CoSn (P6/mmm): calculated and measured properties

Formation energy
- calculated, r2SCAN+rVV10: 0.029 eV/atom
- calculated, DFT (PBE): -0.085 eV/atom
- calculated, DFT (r2SCAN): 0.052 eV/atom
- calculated, DFT (PBEsol): -0.151 eV/atom
- measured: -7 kcal/mol, or -0.15 eV/atom (formation enthalpy, 298 K)
- measured: -7 kcal/mol, or -0.152 eV/atom (formation enthalpy, 298 K)
- measured: -30.1 kJ/mol, or -0.156 eV/atom (formation enthalpy, 298 K)

Band gap
- calculated, DFT (PBE): 0.00 eV
- calculated, r2SCAN+rVV10: 0.00 eV
- calculated, DFT (PBEsol): 0.00 eV
- calculated, DFT (r2SCAN): 0.00 eV
- measured: 0 eV (metallic, no gap)